Gd₂Mo₂O₇ (I4₁/a) by r2SCAN+U (remark: without LO-TO splitting) → highest-frequency Γ mode without LO–TO splitting 725 cm^-1
Sr3IrO6 (P21/c) by r2SCAN meta-GGA (remark: without LO-TO splitting) → highest-frequency Γ mode without LO–TO splitting 730 cm^-1
Zn₂WO₄ (C2/c) by r2SCAN+U (remark: without LO-TO splitting) → highest-frequency Γ mode without LO–TO splitting 877 cm^-1
MgFeVMo3O14 (P21) by r2SCAN+U (remark: without LO-TO splitting) → highest-frequency Γ mode without LO–TO splitting 1033 cm^-1
defect chalcopyrite ZnGa₂Te₄ by r2SCANh (remark: without LO-TO splitting) → highest-frequency Γ mode without LO–TO splitting 216 cm^-1
ZrSb₁₂O₂₀ (I23) by r2SCANh (remark: without LO-TO splitting) → highest-frequency Γ mode without LO–TO splitting 692 cm^-1
Cu2InGaS4 (I-4) by r2SCANh (remark: without LO-TO splitting) → highest-frequency Γ mode without LO–TO splitting 347 cm^-1
ScAlCO (P6₃mc) by r2SCAN meta-GGA (remark: without LO-TO splitting) → highest-frequency Γ mode without LO–TO splitting 829 cm^-1
Ba(BrO3)2 (Fdd2) by r2SCANh (remark: without LO-TO splitting) → highest-frequency Γ mode without LO–TO splitting 872 cm^-1
TmCu₃S₃ (R-3) by HSE06 hybrid DFT (remark: without LO-TO splitting) → highest-frequency Γ mode without LO–TO splitting 330 cm^-1
Co2Te3O8 (C2/c) by r2SCAN+U (remark: without LO-TO splitting) → highest-frequency Γ mode without LO–TO splitting 748 cm^-1 [experiment: highest zone-centre phonon = 756 cm⁻¹ (powder, Raman in a diamond anvil cell)]
CsSrSiO₃(OH) (P2₁) by r2SCANh (remark: without LO-TO splitting) → highest-frequency Γ mode without LO–TO splitting 2734 cm^-1
Bi₂SiO₅ (Cmc2₁) by r2SCANh (remark: without LO-TO splitting) → highest-frequency Γ mode without LO–TO splitting 1048 cm^-1
CuPt-ordered In₀.₅Ga₀.₅P (R3m) by HSE06 hybrid DFT (remark: without LO-TO splitting) → highest-frequency Γ mode without LO–TO splitting 361 cm^-1 [experiment: In0.5Ga0.5P (alloy, F-43m): highest zone-centre phonon = 372 cm⁻¹ (infrared transmission)]
kesterite Ag2ZnGeS4 (I-4) by r2SCAN meta-GGA (remark: without LO-TO splitting) → highest-frequency Γ mode without LO–TO splitting 372 cm^-1
CsAgO (I4/mmm) by r2SCAN meta-GGA (remark: without LO-TO splitting) → highest-frequency Γ mode without LO–TO splitting 495 cm^-1